DFT results

With MACE-MPA-0 (machine-learned potential), we obtain for LiNiSn₂ (P3̄m1) an elastic constant C44 of 26.10 GPa, a Poisson's ratio (Hill average) of 0.265, a longitudinal speed of sound in a polycrystal of 3.259 km/s, a transverse speed of sound in a polycrystal of 1.843 km/s and an elastic Debye temperature of 223.1 K.
With r2SCAN, we obtain for fcc Cu an elastic constant C44 of 91.54 GPa, a Poisson's ratio (Hill average) of 0.342, a longitudinal speed of sound in a polycrystal of 5.098 km/s, a transverse speed of sound in a polycrystal of 2.498 km/s and an elastic Debye temperature of 370.7 K. Measurements on Cu (Fm-3m) find a C44 of 75.5 GPa (fcc, single crystal, 298 K), a Poisson's ratio of 0.35 (annealed), a longitudinal speed of sound of 4759 m/s, or 4.759 km/s (fcc, bulk waves), a transverse speed of sound of 2320 m/s (A1 (fcc)) and a Debye temperature of 343 K (fcc).
Calculations on Fe₉Ga₂Al (I4/mmm) with PET-OMat-S (machine-learned potential) yield an elastic constant C44 of 125.0 GPa.
With r2SCAN, we obtain for ferroelectric LiTaO₃ (R3c) an elastic constant C44 of 95.82 GPa, a Poisson's ratio (Hill average) of 0.218, a longitudinal speed of sound in a polycrystal of 5.884 km/s, a transverse speed of sound in a polycrystal of 3.535 km/s and an elastic Debye temperature of 531.4 K. In the lab, it shows a C44 of 96 GPa, a Poisson's ratio of 0.207 (trigonal, 298 K, Hill average of measured adiabatic single-crystal elastic constants), a longitudinal speed of sound of 6.19 km/s (acoustic velocity for backward Brillouin scattering), a transverse speed of sound of 3.514 km/s (trigonal, 298 K, Hill average of measured adiabatic single-crystal elastic constants) and a Debye temperature of 504 K (single crystal, from elastic constants, tantalum-rich crystal, from measured elastic constants).
Calculations on TaWCo₆ (P6̄m2) with MACE-MPA-0 (machine-learned potential) yield an elastic constant C44 of 90.26 GPa.
With r2SCAN, we obtain for rock-salt TiN an elastic constant C44 of 175.2 GPa, a Poisson's ratio (Hill average) of 0.226, a longitudinal speed of sound in a polycrystal of 10.18 km/s, a transverse speed of sound in a polycrystal of 6.058 km/s and an elastic Debye temperature of 941.8 K. In experiments on it, the C44 is 163 GPa (cubic), the Poisson's ratio is 0.25, the longitudinal speed of sound is 9.4 km/s (Brillouin scattering), the transverse speed of sound is 5.72 km/s (Brillouin scattering) and the Debye temperature is 636 K (B1, calorimetric, computed per mole of metal atoms, not per mole of all atoms, low-temperature specific heat).
With r²SCAN+D3(BJ), we obtain for cubic CsPbBr3 (Pm-3m) an elastic constant C44 of 4.86 GPa, a Poisson's ratio (Hill average) of 0.310, a longitudinal speed of sound in a polycrystal of 2.732 km/s, a transverse speed of sound in a polycrystal of 1.433 km/s and an elastic Debye temperature of 138.4 K. Measurements on it find a C44 of 2.45 GPa (at 420 K, by inelastic neutron scattering, on a single crystal).
Calculations on InGa₃Al₂P₆ (P3m1) with MACE-MPA-0 (machine-learned potential) yield an elastic constant C44 of 35.07 GPa, a Poisson's ratio (Hill average) of 0.289, a Vickers hardness (empirical estimate) of 6.049 GPa, a longitudinal speed of sound in a polycrystal of 6.141 km/s, a transverse speed of sound in a polycrystal of 3.343 km/s and an elastic Debye temperature of 397.7 K.
With SevenNet-l3i5 (machine-learned potential), we obtain for LiBiO₃ (R3̄c) an elastic constant C44 of 63.49 GPa.
Calculations on LuBiGa₂O₆ (P3̄m1) with SevenNet-l3i5 (machine-learned potential) yield an elastic constant C44 of 90.05 GPa.
With PBE, we obtain for Ti₃Hg (Pm3̄m) an elastic constant C44 of 60.41 GPa, a Poisson's ratio (Hill average) of 0.316, a longitudinal speed of sound in a polycrystal of 4.736 km/s, a transverse speed of sound in a polycrystal of 2.459 km/s and an elastic Debye temperature of 314.0 K.
With PET-OMat-S (machine-learned potential), we obtain for Sc₅Ga₂N₇ (R3̄m) an elastic constant C44 of 111.6 GPa, a Poisson's ratio (Hill average) of 0.235, a longitudinal speed of sound in a polycrystal of 8.553 km/s, a transverse speed of sound in a polycrystal of 5.036 km/s and an elastic Debye temperature of 746.2 K.